First-principles data

triclinic Cd2Si2PAs3 (#1)
functional: DFT (PBEsol)
atomic volume: 23.0 Å³ per atom

tetragonal TaNbPd intermetallic (#129), -3% biaxial strain parallel to (001)
functional: PET-OMat-S (machine-learned potential)
atomic volume: 16.9 Å³ per atom

hexagonal zinc telluride (ZnTe) (#194), at 4 GPa
functional: PET-MAD-S 1.6 (machine-learned potential)
atomic volume: 26.3 Å³ per atom
experiment: ZnTe (F-43m) at ambient pressure: volume = 28.22 Å³/atom (diffraction)

rhombohedral C12H12CrO6 (#146), at 1.5 GPa
functional: PET-OMAD-S+D3(BJ) (machine-learned potential)
atomic volume: 8.8 Å³ per atom
experiment: C12H12CrO6 (R3) at ambient pressure: volume = 10.30 Å³/atom (293 K, diffraction)

tetragonal Ir3PtCu2 intermetallic (#99)
functional: BEEF-vdW
atomic volume: 14.1 Å³ per atom

monoclinic manganese iridium rhodium telluride (Mn3IrRhTe8) (#8), at 4 GPa
functional: DFT (PBEsol)
atomic volume: 21.0 Å³ per atom

monoclinic Au6Si2O7 (#13)
functional: DFT (PBEsol)
atomic volume: 13.8 Å³ per atom

monoclinic lanthanum iron aluminum oxide (La2FeAlO6) (#12), +2% biaxial strain parallel to (001)
functional: DFT (PBEsol)
atomic volume: 11.7 Å³ per atom

infinite-layer LaNiO2, at 10 GPa
functional: HSE06 hybrid DFT
atomic volume: 12.4 Å³ per atom

trigonal Fe2Co3Ga intermetallic (#164), +3% biaxial strain parallel to (0001)
functional: MACE-MPA-0 (machine-learned potential)
atomic volume: 12.3 Å³ per atom

hexagonal BaRh3Zn2 intermetallic (#191), -3.6% biaxial strain parallel to (0001)
functional: PET-OMat-S (machine-learned potential)
atomic volume: 17.8 Å³ per atom

tetragonal magnesium scandium aluminum telluride (MgScAlTe4) (#82)
functional: HSE06 hybrid DFT
atomic volume: 34.8 Å³ per atom